## Ag3 Cu1 Pt4 [P3m1]
GGA-PBEsol results
average volume per atom: 15 A^3/atom

## Au2 Pb1 [Fm-3m]
OFR2 results
average volume per atom: 24 A^3/atom
expt.: Au2 Pb1 (Fd-3m): volume 20.75 Å³/atom (diffraction)

## Mg2Ge [Pnma], -0.8% biaxial strain in the (001) plane
LDA results
average volume per atom: 19 A^3/atom

## Ca3 Hf2 Se7 [I4/mmm]
r²SCAN results
average volume per atom: 27 A^3/atom